DFT results

PtRhFe2B4 (space group Pm) by SCAN => density of states within about 0.2 eV of the Fermi energy 0.357 states/eV per atom, spin polarisation near the Fermi level -30.34 %, largest on-site spin moment 1.419 μ_B
ordered GaP0.5Sb0.5 (space group P-4m2) by PET-MAD-S 1.6 (machine-learned potential) => atomic volume 24 Å^3/atom
rock-salt SnTe (space group Fm-3m) by rev-vdW-DF2 => atomic volume 34 Å^3/atom [experiment: volume 31.55 Å³/atom (diffraction)]
CdRbSb (space group P4/nmm), (001) in-plane biaxial strain of +1.2% by DFT-LDA => atomic volume 32 Å^3/atom
ordered InGa0.5Al0.5O3 (space group R3) by GGA-PBEsol => formation energy from the elements -2.1 eV atom⁻¹
Ga2SiO5 (space group Pnma), -2% biaxial strain in the (010) plane by GGA-PBE => lattice parameter along the a axis 7.863 Å, lattice constant b 6.066 Å, unit-cell edge length c 7.649 Å, theoretical density 4.506 g cm⁻³, average nearest-neighbor distance 1.716 Å, shortest Ga nearest-neighbour distance 1.798 Å
VPb3O4F3 (space group R3) by r²SCAN => largest on-site spin moment 0.000 μ_B
CdInGaO4 (space group Imma), -1.5% biaxial strain in the (100) plane by GGA-PBE => lattice parameter along the a axis 6.377 Å, lattice constant b 6.401 Å, unit-cell edge length c 8.915 Å, theoretical density 6.588 g cm⁻³, average nearest-neighbor distance 2.075 Å, shortest Cd nearest-neighbour distance 2.184 Å
Mn5Si3 (space group P6_3/mcm), uniaxially strained by -1% along [11-20] by DFT-LDA => density of states within about 0.4 eV of the Fermi energy 1.112 states/eV per atom, total energy per atom referenced to zero strain 1.545 meV atom⁻¹, uniaxial stress (tension positive) -4.409 GPa
Ni2Co5SiGe3 (space group P-6m2), external pressure of 9 GPa by GGA-PBEsol => net magnetization 0.2 μ_B/atom
Sc3In2N5 (space group C2/m), +0.5% uniaxial strain along [001] by GGA-PBE (remark: doubtful: the differences between the cells may be largely numerical noise or rounding) => harmonic mean of the directional hole effective masses 0.478 m0
cubic BaZrO3 (space group Pm-3m), at 6 GPa by GGA-PBEsol (remark: doubtful) => harmonic mean of the directional hole effective masses 1.105 m0
CdCsAs3O6 (space group R3) by GGA-PBEsol => CBM effective mass 0.89 m0
PdAgNaH4 (space group I-4m2) by SCAN => calculated bandgap 0.4 eV
Cs4SnS4 (space group P-43m) by GGA-PBE => shear modulus (VRH average) 4.97 GPa, E_VRH 12.98 GPa, elastic stiffness c11 19.55 GPa, elastic stiffness c12 6.85 GPa, elastic stiffness c44 4.22 GPa
face-centered cubic Rh, external pressure of 6 GPa by DFT-LDA => density of states within about 0.2 eV of the Fermi energy 1.183 states/eV per atom, mean Fermi velocity ⟨vF⟩ 6.573 10⁵ m/s
ordered Ta0.5Nb0.5N (space group P-6m2) by vdW-DF-C09 => calculated bandgap 0.0 eV
ordered Li3OCl0.5Br0.5 (space group P4/mmm), (001) in-plane biaxial strain of -2% by TPSS => harmonic mean of the directional hole effective masses 1.162 m0
Zn6CaO7 (space group Imm2) by rigid-ion Morse (force field) => lowest zone-center optical phonon frequency (negative if imaginary) 53.89 cm-1
RhCoRu2 (space group Pmm2) by WC (remark: not the ground state) => density of states within about 0.2 eV of the Fermi energy 1.179 states/eV per atom, mean Fermi velocity ⟨vF⟩ 3.428 10⁵ m/s, spin polarisation near the Fermi level 5.09 %, largest on-site spin moment 0.902 μ_B
ordered MgSn0.5Si0.5N2 (space group I-4) by r²SCAN => low-frequency dielectric constant 9
Sr4Ti3O10 (space group I4/mmm), +1.6% uniaxial strain along [100] by GGA-PBEsol => CBM effective mass 0.60 m0
In3Sc2Y3N8 (space group Cm), (010) in-plane biaxial strain of +3%, no out-of-plane cell relaxation by r²SCAN => average nearest-neighbor distance 2.362 Å, shortest In nearest-neighbour distance 2.345 Å, longest In bond length in the first coordination shell 2.498 Å
MoCrN2 (space group P-3m1) by GGA-PBE (remark: doubtful) => elastic Debye temperature θD 845.6 K
Sc5N4P (space group I4/m), +2.25% biaxial strain in the (001) plane by GGA-PBE => atomic volume 13 Å^3/atom
TiOF2 (space group P4/mmm), at 4.5 GPa by DFT-LDA => lattice parameter along the a axis 3.815 Å, unit-cell edge length c 3.621 Å, theoretical density 3.210 g cm⁻³, average nearest-neighbor distance 1.859 Å, shortest O nearest-neighbour distance 1.811 Å, longest O bond length in the first coordination shell 1.811 Å [experiment: TiOF2 (cubic, Pm-3m) at ambient pressure: density 3.09 g/cm³ (X-ray diffraction)]
Mo2WS6 (space group Cm), (001) in-plane biaxial strain of +3%, no out-of-plane cell relaxation by GFN1-xTB (tight binding) (remark: doubtful) => CBM effective mass 0.70 m0
ordered Cd0.5Zn0.5GeSe2 (space group P4mm), external pressure of 3 GPa by optB88-vdW => density of states within about 0.4 eV of the Fermi energy 0.317 states/eV per atom
NaInBr4 (space group P3m1), -1% uniaxial strain along [11-20] by HSE => calculated bandgap 0.5 eV
rock-salt YAs by GGA-PBEsol => formation energy from the elements -1.6 eV atom⁻¹ [experiment: formation enthalpy -324 kJ/mol (298 K, thermochemical tables)]
BaAl2TiO6 (space group P4/mmm), on the lattice of SrAl2TiO6 by r²SCAN => average nearest-neighbor distance 1.954 Å, avg. NN distance at the Ba site (12 neighbors) 2.730 Å
Cu3In2GaSe6 (space group P-4m2), +0.5% biaxial strain in the (001) plane by GGA-PBEsol => atomic volume 23 Å^3/atom